DFT results

formula  space group  case  theory  remark  result  experimental value
N4RuTiW2  Pmm2  constrained to the TiNbW2N4 lattice  r²SCAN  -  calculated E_gap 0.00 eV  -
La2MgN2  I4/mmm  -  PET-MAD-S 1.6 (machine-learned potential)  -  elastic constant C44 64.76 GPa; ν_H 0.246; longitudinal acoustic velocity (polycrystalline average) 5.374 km/s; polycrystalline transverse sound velocity 3.119 km/s; Debye temperature (elastic) 386.1 K  -
BiCo2Mn  Immm  -  r²SCAN  -  length of lattice vector a 4.329 Å; cell length b 4.334 Å; c-axis length 6.125 Å; crystallographic density D_x 11.04 g/cm³; mean nearest-neighbor separation 2.651 Å; mean Co–neighbor distance (8 nearest neighbors) 2.652 Å  -
tetragonal Pt2Si  -  -  PET-OMat-S (machine-learned potential)  -  heat of formation -0.72 eV per atom  formation enthalpy = -190 kJ/mol, or -0.64 eV/atom (298.15 K, calorimetry)
CsC2  I4/mmm  -  rev-vdW-DF2  -  density of states N(E) averaged over approximately E_F ± 0.2 eV 0.798 states/eV per atom; average electron speed at the Fermi level 2.934 10⁵ m/s  -
SSe6Ta2TeW2  Cm  -  r2SCAN+D3(BJ)  -  crystallographic density D_x 8.719 g/cm³; mean nearest-neighbor separation 2.522 Å; length of lattice vector a 11.77 Å; cell length b 6.776 Å; c-axis length 7.563 Å; ∠(a, c) of the conventional cell 120.6 deg  -
Co3S4V  P-43m  constrained to the VCo3Se4 lattice  HSE  -  lowest Γ-point phonon frequency excluding acoustic modes (imaginary reported as negative) -89.23 cm⁻¹  -
La4Na2OS11Ta2  P1  external pressure of 6 GPa  GGA-PBEsol  doubtful  mean high-frequency relative permittivity 9.227; n_avg (long-wavelength limit, mean over directions) 3.038  -
BiK2Li4Sb  Pmm2  -  MACE-MPA-0 (machine-learned potential)  -  lowest Γ-point phonon frequency excluding acoustic modes (imaginary reported as negative) 60.19 cm⁻¹  -
AlGa3N2P2  Amm2  -  PBEsol+D3  -  heat of formation -0.51 eV per atom  -
PdV  Pmma  -  optPBE-vdW  -  mean atomic volume 14.3 Å^3/atom  -
CLi2S3  P21/m  -  r2SCAN+D3(BJ)  doubtful  m_e* 1.12 m₀  -
O4Sc2Sr  Ama2  +1% biaxial strain parallel to (010)  HSE  -  calculated E_gap 4.93 eV  -
AgCd2InS4  I-42m  at 1.5 GPa  DFT-LDA  without LO-TO splitting  highest phonon wavenumber at q = 0 (without LO–TO splitting) 327 cm⁻¹  -
Al6AsP2Sb3  P3m1  -  PET-OMat-S (machine-learned potential)  -  lowest Γ-point phonon frequency excluding acoustic modes (imaginary reported as negative) 35.35 cm⁻¹  -
O3PbSi  Pm-3m  -  AFQMC  -  mean atomic volume 10.1 Å^3/atom  O3PbSi (P2/c): volume = 14.93 Å³/atom (diffraction)
Cu2Ga2Zr  I4/mmm  -  MACE-MPA-0 (machine-learned potential)  without LO-TO splitting  highest phonon wavenumber at q = 0 (without LO–TO splitting) 257 cm⁻¹  -
N2Nb3  R-3c  -  GGA-PBEsol  -  elastic constant C33 446.6 GPa; elastic constant C44 146.3 GPa; ν_H 0.297; longitudinal acoustic velocity (polycrystalline average) 7.560 km/s; polycrystalline transverse sound velocity 4.060 km/s; Debye temperature (elastic) 586.6 K  -
B2NbW2  P4/mbm  -  HSE  -  density of states N(E) averaged over approximately E_F ± 0.2 eV 0.380 states/eV per atom  -
TaMoC2  P-6  -  r²SCAN  -  intrinsic resistivity at 300 K 84.8 uOhm cm  -
PbSe2Te2Zn3  Amm2  -  PET-MAD-S 1.6 (machine-learned potential)  without LO-TO splitting  highest phonon wavenumber at q = 0 (without LO–TO splitting) 213 cm⁻¹  -
CuAuAg4  C2/m  -  HISS  -  density of states N(E) averaged over approximately E_F ± 0.2 eV 0.214 states/eV per atom  -
full-Heusler Ru2SnZr  -  -  SCAN  doubtful: the gap is so narrow that the bands may be crossed or inverted  calculated minimum direct band gap 0.157 eV  -
CTa2Zn  R-3m  -  GGA-PBEsol  -  heat of formation -0.41 eV per atom  -